{"compound": "AlCu", "space_group": "P-6m2", "method": "SevenNet-l3i5 (machine-learned potential)", "volume [Å³ per atom]": 13.5, "experiment": "AlCu (C2/m): volume 14.03 Å³/atom (diffraction)"}
{"compound": "PbZnS₂", "space_group": "R-3m", "method": "PBE", "volume [Å³ per atom]": 21.4}
{"compound": "Ga₂Cu", "space_group": "P-3m1", "method": "PBE", "volume [Å³ per atom]": 15.7, "experiment": "Ga2Cu (P4/mmm): volume 15.59 Å³/atom (diffraction)"}
{"compound": "La₅YO₉", "space_group": "Cm", "method": "r2SCAN", "volume [Å³ per atom]": 16.0}
{"compound": "In2GaAlO6", "space_group": "R3", "system": "+2% biaxial strain in the (11-20) plane", "method": "PBEsol", "volume [Å³ per atom]": 11.1}
{"compound": "WMoSe₂Te₂", "space_group": "P3m1", "method": "rev-vdW-DF2", "volume [Å³ per atom]": 22.9}
{"compound": "HfPtSi2", "space_group": "Pmn21", "system": "-3% biaxial strain in the (100) plane", "method": "PBE", "volume [Å³ per atom]": 15.3}
{"compound": "Hg₃SSeTe", "space_group": "P3m1", "method": "Stillinger-Weber (force field)", "volume [Å³ per atom]": 28.7}
{"compound": "Gd3Pd6Ni2Ga", "space_group": "P63/mmc", "method": "PBE+U", "volume [Å³ per atom]": 17.9}
{"compound": "Ni₆Ge₂P", "space_group": "P-62m", "system": "+2% biaxial strain in the (0001) plane", "method": "LDA", "volume [Å³ per atom]": 11.1}
{"compound": "HfZr₂GeO₈", "space_group": "Pmm2", "method": "PBE", "volume [Å³ per atom]": 11.3}
{"compound": "InGa₂As₂P", "space_group": "P3m1", "method": "PET-OMat-S (machine-learned potential)", "volume [Å³ per atom]": 24.7}
{"compound": "SrTiO₂Se", "space_group": "Pmm2", "system": "at 5 GPa", "method": "LDA", "volume [Å³ per atom]": 15.6}
{"compound": "Ca₂PI", "space_group": "R-3m", "system": "+2.4% uniaxial strain along [11-20]", "method": "PBE", "volume [Å³ per atom]": 30.5, "experiment": "unstrained Ca2PI (R-3m): volume 29.75 Å³/atom (diffraction)"}
{"compound": "Mo6CuPt", "space_group": "Pm-3", "method": "MACE-MPA-0 (machine-learned potential)", "volume [Å³ per atom]": 15.4}
{"compound": "cubic CsPbBr₃", "system": "at 3 GPa", "method": "MACE-MPA-0 (machine-learned potential)", "volume [Å³ per atom]": 38.6, "experiment": "CsPbBr3 (Pm-3m) at ambient pressure: volume 40.45 Å³/atom (diffraction)"}
{"compound": "cubic Na3PSe4", "space_group": "I-43m", "method": "r2SCAN", "volume [Å³ per atom]": 24.4}
{"compound": "Ba₂ZrTiO₆", "space_group": "Fm-3m", "system": "-0.8% biaxial strain in the (110) plane", "method": "PBEsol", "volume [Å³ per atom]": 13.4}
{"compound": "Pb₂BiNbO₆", "space_group": "P4/mmm", "method": "revPBE", "volume [Å³ per atom]": 16.1}
{"compound": "HfZr₃S₂Se₆", "space_group": "Pm", "system": "+1.5% uniaxial strain along [010]", "method": "SevenNet-0+D3(BJ) (machine-learned potential)", "volume [Å³ per atom]": 23.8}
{"compound": "TiMoS₃Se", "space_group": "P3m1", "method": "PBE+D3(BJ)", "volume [Å³ per atom]": 18.3}
{"compound": "MnNiO₂", "space_group": "I4₁/amd", "method": "MACE-MPA-0 (machine-learned potential)", "volume [Å³ per atom]": 10.6}
{"compound": "V₃Te₄", "space_group": "P6₃/m", "method": "MACE-MPA-0 (machine-learned potential)", "remark": "doubtful: it relaxed to a cell whose proportions differ from the given one's by over 8%", "volume [Å³ per atom]": 25.5, "experiment": "V3Te4 (C2/m): volume 22.29 Å³/atom (diffraction)"}
{"compound": "Ge₂ZrSnO₆", "space_group": "R3m", "system": "+2% biaxial strain in the (10-10) plane", "method": "MACE-MPA-0 (machine-learned potential)", "volume [Å³ per atom]": 15.0}